Computed values

compound  space group  system  functional  remark  result  experiment
Mo1 Te2  No. 11  +1% axial strain in the [010] direction  rev-vdW-DF2  -  D(E) averaged from about 0.4 eV below to about 0.4 eV above E_F 0.387 states/eV per atom; E_strain 0.576 meV per atom; σ (uniaxial, tension positive) 0.882 GPa  -
CaZrO3  Cm  -0.8% biaxial strain in the (010) plane  r2SCAN  doubtful  hole effective mass (harmonic mean over directions) 2.895 mₑ  -
Cd1 Mg1 S5 Zn3  No. 160  -  MACE-MPA-0+D3(BJ) (machine-learned potential)  -  enthalpy of formation -0.94 eV atom⁻¹  -
Au1 In1 Te2  No. 156  -  PBEsol  -  D(E) averaged from about 0.2 eV below to about 0.2 eV above E_F 0.242 states/eV per atom  -
Hf1 O4 Zr1  No. 65  -1.6% axial strain in the [001] direction  PBEsol  without LO-TO splitting  ω_max(Γ) 787 cm⁻¹  -
Cr1 N4 Ru2 W1  No. 156  -  PBEsol  not the ground state  calculated E_gap 0.00 eV  -
SmPd2Ga2  I4/mmm  -1% biaxial strain in the (110) plane  LDA  -  calculated E_gap 0.00 eV  -
Mg1 Te4 Zn3  No. 25  -  LAK  -  V/N 31.2 Å³ per atom  -
trigonal Se  -  -  LDA  -  elastic constant C33 116.9 GPa; elastic constant C44 49.24 GPa  C33 = 74.1 GPa, C44 = 18.3 GPa (single crystal)
NiAl6  I4/mmm  -  PBEsol  -  V/N 14.9 Å³ per atom  -
Pb3STe2  Cmcm  -  PBEsol  -  V/N 31.0 Å³ per atom  -
Ga1 Li1 S2  No. 47  -  PET-OMAD-S (machine-learned potential)  -  V/N 21.3 Å³ per atom  Ga1 Li1 S2 (Pna21): volume = 20.01 Å³/atom (diffraction)
Mg1 O2 Zn1  No. 123  -1.5% axial strain in the [100] direction  PBE  -  E_strain 1.656 meV per atom; σ (uniaxial, tension positive) -3.619 GPa  -
Be3 S4 Se2 Zn3  No. 8  -  PBE  -  cell length a 6.448 angstrom; unit-cell edge length b 11.17 angstrom; cell length c 6.453 angstrom; D_calc 3.860 g/cc; avg. NN distance r_NN 2.190 angstrom; angle between the a and c axes of the conventional cell 109.4 deg  -
Ge1 O8 Si2 Ti1  No. 156  under 5 GPa pressure  HSEsol  -  calculated minimum direct band gap 6.364 eV  -
InCl  Cmcm  +2.4% uniaxial strain along [010], other dimensions held  PBEsol  -  avg. NN distance r_NN 2.844 angstrom; shortest In nearest-neighbour distance 2.844 angstrom; longest In–X distance (X = first-shell neighbor) 3.440 angstrom  -
Hf1 Si4 Ta1 Zr2  No. 47  under 3 GPa pressure  PBE  -  D(E) averaged from about 0.2 eV below to about 0.2 eV above E_F 0.486 states/eV per atom  -
Si4C3Ge  Amm2  +1% uniaxial strain along [001]  r²SCAN+D3(BJ)  -  D(E) averaged from about 0.2 eV below to about 0.2 eV above E_F 0.094 states/eV per atom  -
S1 Se1 Zn2  No. 156  -  PBE+U  -  electron band mass 0.16 mₑ  -
I2 Sn1  -  2D sheet  rSCAN  -  calculated E_gap 2.31 eV  -
wurtzite AlAs  -  fixed GaAs cell  PBE+D3(BJ)  -  calculated minimum direct band gap 1.762 eV  unstrained AlAs (F-43m): smallest direct gap = 3.13 eV (Gamma-Gamma)
Mo1 O5 Zr1  No. 107  under 4 GPa pressure  HSE06@PBE  -  calculated E_gap 2.73 eV  -
Ba1 Ca1 O6 Ru2  No. 121  -  SevenNet-0 (machine-learned potential)  -  enthalpy of formation -1.75 eV atom⁻¹  -
Ge1 S2 Sn1  No. 36  -  rev-vdW-DF2  -  V/N 23.2 Å³ per atom  -